Calculated properties

PBE+U predicts that BaScVO₄ (Cmcm, No. 63) has a largest spin moment on one atom of 1.790 μB.
In the lab, CaCo3Ti4O12 (Im-3) shows an ordered moment of 3.76 μB (for Co, 1.6 K, neutron powder diffraction). r2SCAN predicts that CaCo₃Ti₄O₁₂ (Im3̄, No. 204) has a largest spin moment on one atom of 2.660 μB.
PBEsol predicts that manganochromite (MnCr₂O₄) has a largest spin moment on one atom of 3.689 μB.
LDA predicts that HfNb₂TiO₈ (Cmm2, No. 35) has a largest spin moment on one atom of 0.001 μB.
In experiments on MnGeO3 (R-3), the ordered moment is 4.6 μB (for Mn, 4.2 K, time-of-flight neutron powder diffraction). PBE predicts that ilmenite-type MnGeO₃ has a largest spin moment on one atom of 4.413 μB.
HSE06+D3(BJ) predicts that BaVS₃ (P6₃/mmc, No. 194) (constrained to the BaZrS₃ lattice) has a largest spin moment on one atom of 1.333 μB.
PBE+U predicts that EuNi₄Ge₂ (P4₂/mnm, No. 136) has a largest spin moment on one atom of 6.670 μB.
In experiments on FeF3 (R-3c), the ordered moment is 4.45 μB (rhombohedral, for Fe, neutron diffraction). PBE predicts that rhombohedral FeF3 (R-3c) (remark: not the ground state) has a largest spin moment on one atom of 4.223 μB.
PBE+U predicts that RbCr₃P₅O₁₉ (Cm, No. 8) has a largest spin moment on one atom of 2.570 μB.
r2SCAN gives Cs₂RbCo₂F₉ (P6₃/mmc, No. 194) a largest spin moment on one atom of 3.190 μB.
PBE+U gives CaCo₃Mn₄O₁₂ (Im3̄, No. 204) a largest spin moment on one atom of 3.720 μB.
PBEsol predicts that CuVAsO₆ (Cc, No. 9) has a largest spin moment on one atom of 0.624 μB.
PBE+U predicts that Mn₂NiTeO₆ (P2₁/c, No. 14) has a largest spin moment on one atom of 4.620 μB.
r2SCAN gives Sr₂HfMnO₆ (P4/mmm, No. 123) (under 20 GPa) (remark: not the ground state) a largest spin moment on one atom of 2.703 μB.
Measurements on NaFeF3 (Pnma) find an ordered moment of 4.25 μB (for Fe, at 2 K, by neutron diffraction, on a powder). PBE predicts that NaFeF₃ (Cmcm, No. 63) (AFM, alternating (001) planes) has a largest spin moment on one atom of 3.382 μB and an energy relative to the ferromagnetic start of -19.76 meV per Fe atom.
PBE+U gives Gd₃Ru₂Ga (Fd3̄m, No. 227) a largest spin moment on one atom of 7.000 μB.
r2SCAN predicts that Cs₂Na₃CoO₄ (Ibam, No. 72) has a largest spin moment on one atom of 2.880 μB.
LDA gives a 2D sheet of FeTe a largest spin moment on one atom of 1.923 μB.
HSEsol predicts that CuGaCr₂Se₆ (R3, No. 146) has a largest spin moment on one atom of 3.076 μB.
As measured, MnTiO3 (R-3) has an ordered moment of 4.55 μB (trigonal, for Mn, 4.2 K). PBE+U predicts that pyrophanite (MnTiO₃) (R3̄, No. 148) has a largest spin moment on one atom of 4.580 μB.
r2SCAN gives Li₄BiCr₃O₈ (R3̄m, No. 166) a largest spin moment on one atom of 2.900 μB.
HSE06 gives Mn₂PBr (Cm, No. 8) a largest spin moment on one atom of 4.184 μB.
SCAN predicts that BaFe₂ZrO₆ (R3, No. 146) has a largest spin moment on one atom of 3.964 μB.
PBE+U predicts that SrVB₃O₇ (Cmme, No. 67) has a largest spin moment on one atom of 1.910 μB.